Computed values

* VNiSn (P63/mmc): r2SCAN meta-GGA bulk modulus 135 GPa
* Au1 Cs1 Ge4 Rb2 (No. 59): r2SCAN+rVV10 density 4.97 g/cm³, cohesive energy 3.13 eV/atom
* hexagonal sodium bismuthide (No. 194): HSE06 hybrid DFT calculated least direct gap 0.25 eV [lab value: Na3Bi (monolayer (single triple layer), (001) oriented, P63/mmc): band gap 0.44 eV (monolayer, film, 5 K, scanning tunnelling spectroscopy)]
* HgFeO3 (R-3c): r2SCAN meta-GGA density 9.31 g/cm³, energy above competing phases 108 meV/atom, cohesive energy 3.63 eV/atom, states at Fermi level 0.11 per eV per atom
* Pt4 Sb4 Zr3 (No. 215): r2SCAN meta-GGA formation energy -1.0 eV/atom
* Cr1 Na1 Se2 (No. 166): DFT (PBE) volume 21 Å³/atom [lab value: volume 20.34 Å³/atom (4 K, diffraction)]
* Al2 Sr1 Zn2 (No. 139): r2SCAN meta-GGA magnetic moment 0.0 μB/atom
* SmMg2Cu2Sb3 (P3m1): r2SCAN meta-GGA (remark: 4f moments left out) magnetic moment 0.0 μB/atom
* Al1 P1 S1 Zn1 (No. 146): DD-RSH-CAM with spin-orbit coupling calculated band gap 3.6 eV
* Au1 Na2 O2 Rb1 (No. 58): DFT (PBE) formation energy -1.1 eV/atom
* β2-Na2ThF6: r2SCAN+rVV10 density 5.66 g/cm³, energy above competing phases -36 meV/atom, cohesive energy 5.42 eV/atom
* Cu3 Ge5 Y4 (No. 187): r2SCAN meta-GGA volume 20 Å³/atom
* Cd1 Cr4 Mn1 Se8 (No. 216): r2SCAN meta-GGA formation energy -0.9 eV/atom
* Li2TcO3 (C2/m), double counting: following, kelvin: 600: PBEsol+DMFT at 600 K, paramagnetic paramagnet's gap by DMFT 0.0 eV, mass enhancement by DMFT 2.9, electronic heat capacity coefficient γ by DMFT, per formula unit 18.5 mJ/(mol K²), paramagnet's largest lasting local moment along one axis by DMFT 1.0 μB, largest instantaneous local moment along one axis by DMFT 1.92 μB
* Li1 Lu2 Nb1 O6 (No. 31): r2SCAN meta-GGA density 7.10 g/cm³
* F6 K1 Mo2 (No. 139): r2SCAN+U volume 17 Å³/atom
* Dy1 Rb1 Te3 Zn1 (No. 63): r2SCAN meta-GGA energy given off on taking up O2 7.57 eV per molecule, mass that the first step takes up as O2 2.3 %
* double perovskite Ca2LuTaO6: DFT (PBE) density 6.75 g/cm³, energy above competing phases -5 meV/atom, cohesive energy 6.67 eV/atom
* CaNiSi2O6 (C2/c): r2SCAN+U formation energy -2.9 eV/atom
* Co1 K1 S2 (No. 166): DFT (PBE) density 3.62 g/cm³, energy above competing phases 54 meV/atom, cohesive energy 3.66 eV/atom
* CdFe2Se4 (I-4): r2SCAN+rVV10 magnetic moment 0.0 μB/atom
* CaGeN2 (I-42d): r2SCAN meta-GGA volume 13 Å³/atom
* Cu4 Rb1 Se3 (No. 123): r2SCAN meta-GGA magnetic moment 0.0 μB/atom
* Mg2 Po1 Te1 (No. 187): r2SCAN+rVV10 density 5.88 g/cm³, energy above competing phases 25 meV/atom, cohesive energy 3.00 eV/atom
* hafnium(IV) nitride (Hf3N4) (No. 10): DFT (PBE) calculated band gap 2.1 eV [lab value: Hf3N4 (cubic Th3P4 type, I-43d): band gap 1.8 eV (nearly direct; spectroscopy combined with theory, soft X-ray spectroscopy)]
* Ca1 Mn2 N2 (No. 119): r2SCAN meta-GGA volume 13 Å³/atom
* Ag1 C2 K1 (No. 123): r2SCAN meta-GGA density 2.96 g/cm³, energy above competing phases 345 meV/atom, cohesive energy 4.42 eV/atom
* Cl3 N1 Os1 (No. 102): rev-vdW-DF2 magnetic moment 0.0 μB/atom
* Ba1 Br3 Cs1 (No. 62): r2SCAN+rVV10 formation energy -2.3 eV/atom
* Ni1 Sc1 Si2 Yb1 (No. 12): r2SCAN meta-GGA bulk modulus 103 GPa
* Al1 Na1 S2 (No. 5): r2SCANh magnetic moment 0.0 μB/atom
* Al1 Li2 W1 (No. 129): r2SCAN meta-GGA formation energy 0.0 eV/atom